First-principles data

Q: What does r2SCAN0 give for tetragonal spinel lithium zinc niobate (P4<sub>3</sub>22)?
A: The length of lattice vector a is 6.043 Å and the cell length c is 8.326 Å.
In the lab, it shows a = 6.079, c = 8.401 Å (spinel-type, tetragonal, powder).

Task: estimate the r2SCANh result for ZnAs (Pbca).
Answer: length of lattice vector a 5.660 Å, lattice parameter b 7.246 Å and cell length c 7.560 Å
In the lab, it shows a = 5.673, b = 7.275, c = 7.557 Å (300 K, diffraction, on the paper's own axes).

Q: What does PBE+U give for monoclinic V<sub>4</sub>Ba<sub>3</sub>O<sub>13</sub> (C2/c) (remark: it relaxed far from the starting structure)?
A: The length of lattice vector a is 15.917 Å, the lattice parameter b is 9.056 Å, the cell length c is 10.394 Å and the ∠(a, c) is 109.61 °.
As measured, V4Ba3O13 (C2/c) has a = 16.107, b = 8.949, c = 10.171 Å (powder XRD, on the paper's own axes).

Task: estimate the rev-vdW-DF2 result for ilmenite (iron(II) titanate).
Answer: length of lattice vector a 5.055 Å and cell length c 13.959 Å
In experiments on it, a = 5.088, c = 14.073 Å (ilmenite, 298 K).